Crystal, Space group, System, Functional, Remark, Magnetization M [Bohr magnetons per atom], experimental value
NpAs, Fm-3m, -, LDA, -, 1.84, -
Sc2Co3Cu3Au, "Cm, No. 8", -, r2SCAN, -, 0.38, -
RuNi4Pd, P4/mmm, -, LDA (VWN), doubtful, 0.17, -
Ti3Ir2CoInGaAl, "Pm, No. 6", -, PBEsol, -, 0.03, -
(10-10) RuCoCu surface, "P-3m1, No. 164", slab thickness = 4.5 Å, PBEsol, -, 0.46, -
DyAl3, -, "(111) film, about 7 Å thick, with Sc for the outermost Dy", r2SCAN, doubtful, 0.40, -
AuCrTe2, R-3m, "(10-10) surface, 10.3 Å film", PBEsol, -, 0.79, -
(101) Zr5MnSb2 surface, "I4/mcm, No. 140", slab thickness = 12.2 Å, r2SCAN, -, 0.16, -
Y3NpH8, "Pm-3m, No. 221", -, r2SCAN, "not the ground state; doubtful: the cells may be in different spin or electronic states, so their differences needn't come from the stated change", 0.34, -
(010) Sc2MnFeCGe2 surface, "Cm, No. 8", slab thickness = 7.3 Å, BLYP, -, 0.33, -
YMnSiN, -, "thin (100)-oriented layer, thickness ≈ 7 Å, indices referred to the ordered cell, Co substituted for the outermost Mn", HSE06, -, 0.49, -
CoNi4Ag3, Cmmm, -, N12, -, 0.42, -
CoNi3, "P4/mmm, No. 123", -, optPBE-vdW, -, 0.87, "CoNi3 (alloy, Fm-3m): saturation moment per atom = 0.9625 μB (magnetic induction)"
PtNiCu3, Imm2, "(010) surface, 3.5 Å film", PBEsol, -, 0.12, -
Ba3MnN3, P63/m, "(0001) surface, 13.6 Å film", optPBE-vdW, -, 0.12, -
Mg3Gd, Fm-3m, "(110) surface, 5.1 Å film", LDA (VWN), not the ground state, 1.82, -
TiCl3, -, isolated sheet, PBEsol+SOC, -, 0.25, -
NbFeS5, "P21/m, No. 11", "isolated sheet, 1L", HSE06, "doubtful: the cells may be in different spin or electronic states, so their differences needn't come from the stated change", 0.20, -
(100) Co5Cu2 surface, "Immm, No. 71", slab thickness = 6.2 Å, BEEF-vdW, -, 1.26, -
(110) Fe2Co2Ni surface, "I4mm, No. 107", slab thickness = 5.2 Å, r2SCAN, -, 2.11, -
La3MnFeSb3O14, "R-3m, No. 166", -, BEEF-vdW, -, 0.41, -
(010) Sr2FeTaO6 surface, "P21/c, No. 14", slab thickness = 8.4 Å, r2SCAN+rVV10, not the ground state, 0.50, -
Fe3Pt4Ni2, C2/m, "(100) surface, 11.8 Å film", r2SCAN+rVV10, -, 1.45, -
NbMnIrAl, F-43m, "(110) surface, 6.4 Å film", r2SCAN, -, 1.00, -